First-principles data

With BEEF-vdW, we obtain for L10 CoPt a density of states within about 0.2 eV of the Fermi level of 1.131 states/eV per atom, a mean Fermi velocity of 3.736 10⁵ m/s, a spin polarisation near the Fermi level of -66.32 % and a largest spin moment on one atom of 1.939 μB. Experimentally, CoPt (P4/mmm) has an ordered moment of 1.7 μB (for Co, on a powder).

Calculations on In4N2PAs (P3m1, no. 156) with WC yield a density of states within about 0.2 eV of the Fermi level of 0.111 states/eV per atom.

With LDA, we obtain for TiZn2Ga (P4/mmm, no. 123) a density of states within about 0.2 eV of the Fermi level of 0.358 states/eV per atom and a mean Fermi velocity of 5.307 10⁵ m/s.

Calculations on LiTiCu4 (F-43m, no. 216) (with the lattice vectors of LiZrCu4) with HSE06 yield a density of states within about 0.2 eV of the Fermi level of 0.556 states/eV per atom.

Calculations on MoRuP (P-62m, no. 189) with rMS-RPBEl (remark: doubtful: the average over energy may be far from the value at the Fermi level itself, and can even change the other way) yield a density of states within about 0.2 eV of the Fermi level of 0.929 states/eV per atom.

With HISS, we obtain for Cr2Ir (Cmcm, no. 63) (strained +3.38% in shear between [100] and [010]) (remark: doubtful: the cells may differ in a second way, such as a distortion that only some of them made, so their differences needn't come from the stated change) a density of states within about 0.2 eV of the Fermi level of 0.437 states/eV per atom, an energy relative to the unstrained cell of 2.515 meV/atom and a shear stress of 5.035 GPa.

Calculations on TiTaMnNi (F-43m, no. 216) with AM05 yield a density of states within about 0.2 eV of the Fermi level of 1.082 states/eV per atom and a mean Fermi velocity of 2.884 10⁵ m/s.

Calculations on HfSe (P-6m2, no. 187) with PBEsol yield a density of states within about 0.2 eV of the Fermi level of 0.076 states/eV per atom.

With PBEsol, we obtain for TaAu3 (P6_3/mmc, no. 194) a density of states within about 0.2 eV of the Fermi level of 0.779 states/eV per atom.

With r2SCAN, we obtain for CaAgZn2Al (Imm2, no. 44) a density of states within about 0.2 eV of the Fermi level of 0.471 states/eV per atom, a Drude plasma energy (mean over directions) of 6.892 eV and a resistivity times mean free path, ρλ (mean over directions) of 9.402 10⁻¹⁶ Ω m².

With BLYP, we obtain for LaAuPd2 (R3m, no. 160) a density of states within about 0.2 eV of the Fermi level of 0.514 states/eV per atom and a mean Fermi velocity of 4.569 10⁵ m/s.

With PBEsol, we obtain for ordered Ge0.5Si3.5C (R3m, no. 160) (-3% (0001) biaxial strain, out-of-plane dimension fixed) a density of states within about 0.2 eV of the Fermi level of 0.168 states/eV per atom, an energy relative to the unstrained cell of 20.21 meV/atom and a mean in-plane stress, positive in tension of -6.836 GPa.